First-principles data

| compound | space group | case | method | remark | result | experimental value |
|---|---|---|---|---|---|---|
| W2Mg | Fd-3m | - | PET-OMAD-S (machine-learned potential) | - | v_L (polycrystal) 4.862 km/s; shear sound speed (polycrystalline) 2.626 km/s; elastic Debye temperature θ_D 334.9 K | - |
| Sb2Sr2CaFe2O8 | I4/mmm | - | optB88-vdW | doubtful: it includes the strain energy of another functional's geometry | formation enthalpy -2.1 eV/atom | - |
| WSSe | - | sheet | PW91 | doubtful | electron affinity χ 3.5 eV | - |
| rock salt AgCl | Fm-3m | under biaxial strain of +1% in the (001) plane, other dimensions fixed | GFN1-xTB (tight binding) | - | calculated minimum direct band gap 3.093 eV | unstrained AgCl (Fm-3m): smallest direct gap 5.1 eV (roughly, at an unstated temperature, from the absorption edge) |
| corundum-type In2O3 | - | - | PBE | - | relative total energy (Pbcn phase taken as zero) -20.31 meV per atom | - |
| hexagonal Na3Sb | P63/mmc | - | HSE06@PBE | - | calculated minimum direct band gap 1.020 eV | band gap 1.1 eV (hexagonal, Na3As type, n-type) |
| Sn3Ti2O10 | Cmmm | - | PBE | - | v_L (polycrystal) 7.369 km/s; shear sound speed (polycrystalline) 4.037 km/s; elastic Debye temperature θ_D 588.5 K | - |
| Hg3Sb | Fm-3m | - | r²SCAN | - | average volume per atom 26 Å3/atom | - |
| Sn2Cu3Ag3 | Pmm2 | ε_biax = +2% in the (001) plane | PBEsol | - | average volume per atom 16 Å3/atom | - |
| HfCe2O6 | I4/mmm | - | PBE | doubtful: it includes the strain energy of another functional's geometry | relative total energy (P-3m1 phase taken as zero) 19.02 meV per atom | - |
| CdHgBiF | P-6m2 | - | PBE+D3(BJ) | - | density ρ 7.713 g cm⁻³; mean nearest-neighbor separation 2.783 Å; length of lattice vector a 4.820 Å; unit-cell parameter c 5.788 Å; average of the 5 shortest interatomic distances from the Bi site 2.827 Å | - |
| Mn2PBr | R3m | - | r²SCAN | - | total magnetic moment per atom 0.1 μ_B/atom | - |
| AlGaN2 | P3m1 | - | PBE | - | calculated band gap 2.6 eV | - |
| Mo2SeTe3 | Pm | - | LDA | doubtful: it includes the strain energy of another functional's geometry | formation enthalpy -0.3 eV/atom | - |
| Ni2IrPtSi4 | Pm | - | revPBE | - | formation enthalpy -0.6 eV/atom | - |
| 27R-SiC | - | - | HSE06 | - | calculated minimum direct band gap 4.238 eV | SiC (3C, F-43m): smallest direct gap 6.0 eV (298 K) |